When the (105) surface of Sc3PdCu in P4/nmm is calculated with r²SCAN, the work function Φ is 3.58 eV.
When B2 HfNi in Pm-3m is calculated with r²SCAN, the magnetic moment per atom is 0.00 μ_B/atom.
When YZr<sub>11</sub>N<sub>16</sub> in #6 is calculated with r²SCAN, the compression modulus is 197 GPa.
We ran r2SCAN+rVV10 on Sc<sub>15</sub>N<sub>17</sub> in #123 and found that its formation enthalpy is -2.08 eV per atom.
When δ-LiV<sub>2</sub>O<sub>5</sub> is calculated with r²SCAN, the shear modulus G is 23 GPa and the modulus of elasticity in tension is 63 GPa.
In the lab, LaAsTe (Pnma) shows a volume of 28.05 Å³/atom (153 K, diffraction). When LaAsTe in #129 is calculated with r2SCAN+rVV10, the volume is 28.2 A^3/atom.
We ran r2SCAN+rVV10 on the (0001) surface of CdAl2S4 in P-3m1 and found that its ionization potential is 5.31 eV.
We ran r2SCAN+rVV10 on the (0001) surface of D019 MgCd3 in P63/mmc and found that its specific surface energy is 0.68 J m⁻².
When BaNb<sub>3</sub>O<sub>6</sub> in #155 is calculated with r²SCAN, the shear modulus G is 64 GPa and the modulus of elasticity in tension is 165 GPa.
We ran r2SCAN+rVV10 on BaMg<sub>2</sub>Sb<sub>2</sub> in #164 and found that its shear modulus G is 28 GPa and its modulus of elasticity in tension is 68 GPa.
When the (20-1) surface of Pt2Ge5 in C2/c is calculated with r²SCAN, the specific surface energy is 0.62 J m⁻².
We ran HSE06 on BeSiP<sub>2</sub> in #155 and found that its volume is 20.7 A^3/atom.
We ran r2SCAN+rVV10 on CsLi<sub>3</sub>Ba<sub>3</sub>Pt<sub>3</sub> in #129 and found that its ρ<sub>calc</sub> is 6.25 g/cm^3, its ΔE vs. competing phases is 22 meV/atom, its atomisation energy per atom is 3.58 eV per atom and its total density of states (TDOS) at E<sub>F</sub> is 0.55 per eV per atom.
When NbVO5 in P4/n (no spin) is calculated with r2SCAN+rVV10, the ρ<sub>calc</sub> is 4.12 g/cm^3 and the atomisation energy per atom is 6.34 eV per atom.
We ran HSE06 on LiGe4Se in P-3m1 and found that its theoretical minimum direct energy gap is 0.44 eV.
We ran r²SCAN on K<sub>2</sub>BeS<sub>2</sub> in #72 and found that its magnetic moment per atom is 0.00 μ_B/atom.
We ran r²SCAN on SrGd2HfO6 in Cmc21 and found that its ρ<sub>calc</sub> is 7.41 g/cm^3, its ΔE vs. competing phases is 153 meV/atom and its atomisation energy per atom is 6.86 eV per atom.
When Ge<sub>3</sub>Se<sub>4</sub> in #12 is calculated with r²SCAN, the volume is 23.0 A^3/atom.
When Hf<sub>3</sub>CoCu<sub>5</sub> in #189 is calculated with r2SCAN+rVV10, the formation enthalpy is -0.10 eV per atom.
When a (011)-oriented surface of La<sub>2</sub>AgSbO<sub>6</sub> in #14 is calculated with r²SCAN (remark: perhaps lowered by a distortion), the specific surface energy is 0.91 J m⁻².
We ran HSE06 on NaAg3Ge4Si3S12 in R3c and found that its theoretical band gap E<sub>g</sub> is 3.25 eV.
We ran r²SCAN on AgCO<sub>3</sub> in #63 and found that its largest site-resolved magnetic moment is 0.13 μ_B, its J<sub>s</sub> is 0.00 T and its energy change from FM to the most stable non-FM ordering is -3 meV per magnetic atom.
We ran DD-r2SCANH with spin-orbit coupling on Cd<sub>6</sub>Te<sub>5</sub>S in #113 and found that its theoretical band gap E<sub>g</sub> is 1.59 eV.
When a (010)-oriented surface of Hf<sub>3</sub>Ge<sub>7</sub>TcSiF<sub>32</sub> in #6 is calculated with r2SCAN+rVV10, the specific surface energy is 0.25 J m⁻².